First-principles data

At the DFT-PBEsol level, tantalum phosphide (I4₁md) shows a bulk modulus of 220 GPa. Experimentally, it has a bulk modulus of 225 GPa (synchrotron XRD in a diamond anvil cell). At the DFT-PBEsol level, sodium bismuthate (R3̄c) shows an elastic tensor component C33 of 152.3 GPa, an elastic tensor component C44 of 41.50 GPa, a max. Γ phonon freq. (computed cell) of 635.1 1/cm, a ν (Hill average) of 0.308, a longitudinal acoustic velocity (polycrystalline average) of 4.865 km s⁻¹ and a transverse sound velocity v_t of the polycrystalline aggregate of 2.563 km s⁻¹. At the DFT-PBEsol level, Hf₄AgCu (C2/m) shows a volume of 19.1 Å^3/atom. According to DFT-PBE, the point defect Sb_Ge in zinc-blende SiGe (on 1 of 16 sublattice sites) has a unit-cell parameter a of 5.624 Å, a ⟨d_NN⟩ (dopant site, 4-fold coordination) of 2.605 Å and a per-atom volume change ΔV/V_0 of 1.419 %.